Simulation summary

PBEsol gives Cd₂STe(11-20) surface (space group P3m1) (6.5 Å thick film) a calculated band gap of 1.8 eV.
PBEsol predicts that Fe substituting for Si (site 4 of 4) in TiSiC2 (space group P3m1) (1 in 12) (remark: doubtful: it includes the strain energy of another functional's geometry) has a substitution energy of 3.0 eV.
HSE06 gives MgHg₂STe₂(1 0 0) surface (space group Imm2) (8.9 Å thick film) a calculated band gap of 1.4 eV.
HSE06 gives diindium pentatelluride(1 0 0) surface (space group I4/m) (12.0 Å thick film) an ionization potential of 5.9 eV.
PBEsol gives a N substitutional on O (NO) (next to 1 Cd and 3 Zn) in ZnCdO₂ (space group P3m1) (substitution level 1/18) a lattice constant a of 3.378 Å, a lattice constant c of 5.628 Å, a mean distance from the doped site to its 4 nearest neighbours of 2.020 Å and a change in volume per atom of -0.200 %.
revPBE gives the (010) surface of Sn2GeSi (space group Cm) (8.2 Å film) a surface energy of 0.4 J/m².
PBEsol predicts that copper chromium disulfide(11-20) surface (space group R3m) (5.2 Å thick film) has a surface energy of 0.8 J/m².
PW91 predicts that Pt₂LaGeSi(1 0 0) surface (space group P4/nmm) (4.4 Å thick film) has a work function of 4.1 eV.
HSE06 gives a neutral Ge-site vacancy (VGe) in argutite (germanium(IV) oxide) (biaxially strained by -2% in the (001) plane, cell of 24 atoms) a calculated widest gap near the Fermi level of 0.958 eV, a calculated gap between filled and empty levels of 0.000 eV, a net spin moment of the cell of 4 μB and a largest spin moment on one atom of 0.544 μB. In experiments on undoped GeO2 (rutile, P42/mnm), the band gap is 4.6 eV (single crystal, spectroscopic ellipsometry).
MACE-MPA-0 (machine-learned potential) predicts that In substituting for Sn in SnSi5 (space group I-4m2) (1 in 5) has a substitution energy of 0.3 eV.
HSE06@PBE gives GeSiO₄(1 1 0) surface (space group I4₁md) (6.5 Å thick film) a calculated band gap of 4.8 eV.
PBEsol gives NbVO₄ (space group P-42₁m) a volume of 11 Å³ per atom.
WC predicts that B2 ScAg(1 1 0) surface (7.2 Å thick film) (remark: doubtful: it includes the strain energy of another functional's geometry) has a surface energy of 1.4 J/m².
HSEsol gives silicon(IV) oxide(1 1 0) surface (space group C222₁) (12.9 Å thick film) an ionization potential of 8.0 eV. Measurements on SiO2 (amorphous) find an ionisation energy of 9.4 eV.
PBEsol0 predicts that Cl substituting for S (site 3 of 3) in W2Mo3S3Se7 (space group Cm) (1 in 6) has a calculated widest gap near the Fermi level of 0.925 eV and a calculated gap between filled and empty levels of 0.000 eV.
LDA gives the (11-20) surface of CaMg2Bi2 (space group P-3m1) (9.6 Å film) a calculated smallest direct gap of 0.600 eV.
AM05 gives zinc-blende magnesium monoxide(1 1 0) surface (4.9 Å thick film) (remark: doubtful: it includes the strain energy of another functional's geometry) a surface energy of 1.4 J/m². Experimentally, MgO (phase not stated) has a surface energy of 1.2 J/m² (single crystal, 77 K, approximate mean effective surface energy to initiate cleavage, pre-cracked and tested at -196 C, double-cantilever beam cleavage).
MACE-MPA-0 (machine-learned potential) gives In₂GeSiO₇ (space group Cm) a shear modulus (Hill average) of 51.87 GPa, a Young's modulus (Hill average) of 137.2 GPa, a highest zone-centre vibration of the computed cell of 1009 cm⁻¹, a Poisson's ratio (Hill average) of 0.323, a longitudinal speed of sound in a polycrystal of 6.202 km/s and a transverse speed of sound in a polycrystal of 3.172 km/s.
LAK predicts that Ni₄La₂SiGe₃ (space group Amm2) (remark: doubtful: it includes the strain energy of another functional's geometry) has an energy of mixing from LaNi2Ge2 and LaNi2Si2 in the I4/mmm structure of -1.913 meV/atom.
r2SCAN predicts that TiZr₃N₂(0 1 0) surface (space group Amm2) (15.4 Å thick film) has a surface energy of 2.3 J/m².
MACE-MPA-0+D3(BJ) (machine-learned potential) gives AlInN₂ (space group Pmn2₁) a highest zone-centre vibration of the computed cell of 727.0 cm⁻¹.
PBE gives a neutral N-site vacancy (VN) (site 4 of 6) in Al₅GaN₆ (space group Cm) (24-atom supercell) a mean outward shift of the defect site's first shell of neighbours of -0.061 Å and a largest shift of a host atom of 0.149 Å.
HSE03 predicts that B₄Sb₃As (space group P-43m) (remark: doubtful: it includes the strain energy of another functional's geometry) has an energy of mixing from BAs and BSb in the F-43m structure of 44.75 meV/atom.
PBE gives a Zn substitutional on Ga (ZnGa) in BiGaPt₆ (space group P4/mmm) (substitution level 1/4) a density of states within about 0.4 eV of the Fermi level of 0.522 states/eV per atom.